Calculated properties

formula  space group  case  method  remark  V/N [Å3/atom]  lab value
Sn2CO2  I-4m2  under an applied pressure of 3 GPa  PBEsol  -  13.8  -
HfMoPt8  P-1  -2.4% uniaxial strain along [001]  PET-MAD-S 1.6 (machine-learned potential)  -  15.6  -
NbMoCN  P3m1  +1.2% biaxial strain in the (0001) plane  AM05  -  10.7  -
IrCu2Al6  P2/m  -  r2SCAN  -  16.3  -
A15 Nb3Al  Pm-3n  +1% isotropic strain within the (110) plane  AM05  -  17.2  -
cubic PbTiO3  Pm-3m  -  LDA  -  11.8  PbTiO3 (P4mm): volume 12.68 Å³/atom (298 K, diffraction)
β-Sn3N4  P63/m  -  PBEsol  -  16.5  -
wurtzite InN  P63mc  -  r2SCAN  -  15.6  volume 15.39 Å³/atom (diffraction)
montroydite (HgO)  Pnma  -  PBE+D3(BJ)  -  16.9  volume 16.07 Å³/atom (diffraction)
TiNbCl6  Fm-3m  at 1 GPa  PBEsol  -  26.5  -
TiMoN2  P-3m1  -  r2SCAN  -  9.8  -
MgAl2O4  Imma  +2.4% isotropic strain within the (010) plane  rigid-ion Morse (force field)  -  9.4  unstrained MgAl2O4 (Fd-3m): volume 9.87 Å³/atom (diffraction)
TaRuCo2  P4/mmm  -  r²SCAN+rVV10  -  12.6  -
spinel CdCr2S4  Fd-3m  +0.75% isotropic strain within the (001) plane  PBE  -  19.7  unstrained CdCr2S4 (Fd-3m): volume 19.05 Å³/atom (diffraction)
Al2AsSb  P-4m2  -  PET-MAD-S 1.6 (machine-learned potential)  -  26.1  -
FeNi3GaAl3  P4mm  -  PBE  -  12.1  -
HfZrO4  Pmmn  +1.5% isotropic strain within the (001) plane  r2SCAN  -  11.4  -
VFe3N  P4/mmm  -1% isotropic strain within the (110) plane  LDA  doubtful  9.7  -
Ag2TaNbO6  R3  +2.4% biaxial strain in the (0001) plane  PBEsol  -  12.2  -
Sc2LuAlO6  P-6m2  under an applied pressure of 6 GPa  PET-MAD-S 1.6 (machine-learned potential)  -  11.5  -
Na2Cu2SeTe  P4mm  -  r²SCAN+rVV10  -  20.3  -
GeSi3  P-4m2  +2.4% isotropic strain within the (100) plane  r2SCAN  -  21.5  -
HfSTe  P3m1  -  rVV10  -  26.8  -
PbSnO2  P4mm  -  LDA  -  17.9  -
CuSn2ZnO4  P4mm  -  PBE+D3(BJ)  -  14.5  -
AgPO3  Fd-3m  -  PBE  -  10.0  AgPO3 (P21/c): volume 13.24 Å³/atom (293 K, diffraction)
KLiTa2O6  R3  -  PBE  -  12.7  -
InGaSeTe  Cm  -  MACE-MPA-0 (machine-learned potential)  -  26.2  -
TaN  P63/mmc  -3% isotropic strain within the (0001) plane  r²SCAN+rVV10  -  10.2  unstrained TaN (P63/mmc): volume 9.89 Å³/atom (diffraction)
HfZr2TiO8  C222  -  SevenNet-0 (machine-learned potential)  -  14.0  -
NbReS4  P-6m2  -  rev-vdW-DF2  -  18.4  -
GeV3C3Sn  P3m1  -  rVV10  -  15.2  -